Simulation summary

- Ga2AlSbAs2 (space group P3m1, No. 156): PET-OMat-S (machine-learned potential) formation energy -0.28 eV per atom
- MgCdZnO3 (space group Cm): GGA-PBEsol formation energy -1.73 eV per atom
- IrPdNi2Si4 (space group Pm): PET-OMat-S (machine-learned potential) formation energy -0.53 eV per atom
- tetragonal indium monotelluride (space group I4/mcm, No. 140): SevenNet-0 (machine-learned potential) formation energy -0.32 eV per atom [measured: formation enthalpy = -17.2 kcal/mol (298 K)]
- SnSi3O8 (space group P3, No. 143): GGA-PBE formation energy -2.40 eV per atom
- Zr4Al2CN (space group P-31m, No. 162): WC (remark: doubtful: it includes the strain energy of another functional's geometry) formation energy -0.99 eV per atom
- zirconium titanate (space group P2/c, No. 13): GGA-PBEsol (remark: doubtful: it includes the strain energy of another functional's geometry) formation energy -3.28 eV per atom [measured: ZrTiO4 (alloy, Pbcn): formation enthalpy = -2024 kJ/mol (298.15 K, oxide-melt solution calorimetry)]
- PtAu3Sn4 (space group P2/m, No. 10): GGA-PBEsol formation energy -0.31 eV per atom
- Hf3Nb3C5 (space group Cm, No. 8): MACE-MPA-0 (machine-learned potential) formation energy -0.81 eV per atom
- Bi2AsTe3 (space group P-3m1): LDA (remark: doubtful: it includes the strain energy of another functional's geometry) formation energy -0.01 eV per atom
- MoSiC2 (space group P3m1, No. 156): GGA-PBEsol formation energy 0.22 eV per atom
- TiMoS2Se2, 2D form: GGA-PBE formation energy -0.88 eV per atom